Simulation summary

At the PBE+D3 level, orthorhombic magnesium germanium nitride(0 1 0) surface (#33) (13.3 Å film) shows an IP of 5.3 eV. At the GGA-PBE level, the (100) surface of Te5Se (P2) (5.8 Å film) shows an IP of 5.3 eV. According to GGA-PBE, ordered PbS<sub>0.6</sub>Se<sub>0.4</sub>(1 0 0) surface (#44) (6.4 Å film) has an IP of 4.6 eV. According to rev-vdW-DF2, the (110) surface of SnGe (F-43m) (6.6 Å film, hydrogen-capped) has an IP of 4.8 eV. At the rSCAN level, the (110) surface of zinc-blende SiGe (F-43m) (13.7 Å film, hydrogen-capped) shows an IP of 4.6 eV. At the GGA-PBE level, chalcopyrite zinc tin diphosphide(1 1 0) surface (#122) (3.9 Å film) shows an IP of 5.3 eV. When ZnSnP2 (I-42d) is measured, the ionisation energy is 5.2 eV. At the r²SCAN level, a slab cut parallel to the (001) plane of calcium molybdenum oxide (about 8 Å thick) shows an IP of 7.8 eV. According to PBEsol+D3(BJ), a nanosheet of Bi<sub>3</sub>SbSe<sub>2</sub>Te<sub>4</sub> (#8) (2 layers) (remark: doubtful) has an IP of 5.9 eV. At the LDA level, indium gallium zinc oxide(11-20) surface (#160) (4.9 Å film) shows an IP of 6.1 eV. At the GGA-PBEsol level, the (010) surface of In3PSb2 (Imm2) (20.1 Å film) shows an IP of 4.6 eV. At the GGA-PBE level, B3 aluminium arsenide(1 1 0) surface (8.1 Å film) shows an IP of 5.4 eV. In the lab, AlAs (F-43m) shows an ionisation energy of 6 eV. At the HSE level, a nanosheet of beryllium dichloride (#164) (3 layers) shows an IP of 8.5 eV. According to r2SCAN+D3(BJ), a nanosheet of Hf<sub>2</sub>ZrS<sub>2</sub>Se<sub>4</sub> (#8) (2 layers) (remark: doubtful) has an IP of 6.0 eV. At the LDA level, a nanosheet of 4H-gallium monoselenide (3 layers) shows an IP of 5.5 eV. Experiment gives GaSe (P-6m2) an ionisation energy of 5.4 eV (ultraviolet photoemission in ultrahigh vacuum). At the LDA level, a nanosheet of ordered As<sub>2</sub>S<sub>1.5</sub>Se<sub>1.5</sub> (#8) (1 layer) shows an IP of 5.2 eV. At the AM05 level, ordered CdS<sub>0.5</sub>Se<sub>0.5</sub>(11-20) surface (#160) (6.3 Å film) shows an IP of 5.7 eV. At the LDA level, a slab cut parallel to the (100) plane of InGa<sub>2</sub>P<sub>2</sub>As (about 8 Å thick (on the ordered crystal's own axes)) shows an IP of 5.3 eV. At the GGA-PBE level, the (110) surface of rutile GeO2 (P42/mnm) (6.3 Å film) shows an IP of 8.0 eV. According to GGA-PBE, WSBr(0 0 1) surface (#216) (10.1 Å film) has an IP of 4.6 eV. At the GGA-PBE level, silicon(IV) selenide(1 1 0) surface (#122) (6.3 Å film) shows an IP of 6.1 eV. At the HSE level, a nanosheet of magnesium dibromide shows an IP of 8.2 eV. According to GGA-PBE, the (010) surface of Sr2ZnWO6 (P21/c) (8.4 Å film) has an IP of 5.9 eV. At the GGA-PBE level, GaAlNAs(11-20) surface (#156) (7.2 Å film) shows an IP of 5.0 eV. According to GGA-PBE, ordered AlP<sub>0.5</sub>As<sub>0.5</sub>(11-20) surface (#160) (7.9 Å film) has an IP of 5.5 eV.